Formula & Symmetry & System & Functional & Calculated bandgap [eV] & lab value \\
\hline
B3 beryllium sulfide & - & - & PBE0 & 4.76 & band gap 5.5 eV \\
NaAg$_{2}$ & Fd$\bar{3}$m & biaxially strained by +1% in the (001) plane & PBEsol & 0.00 & unstrained NaAg2 (Fd-3m): band gap 0 eV (a metal, no gap) \\
fluorite calcium fluoride & - & biaxially strained by +1.5% in the (001) plane & PBEsol & 6.99 & unstrained CaF2 (Fm-3m): band gap 11.92 eV \\
beta-cristobalite silica & I$\bar{4}$2d & +2% biaxial strain parallel to (001), zero out-of-plane strain & HSE06@PBE & 7.48 & unstrained SiO2 (quartz, P3121): band gap 9.0 eV (approximate) \\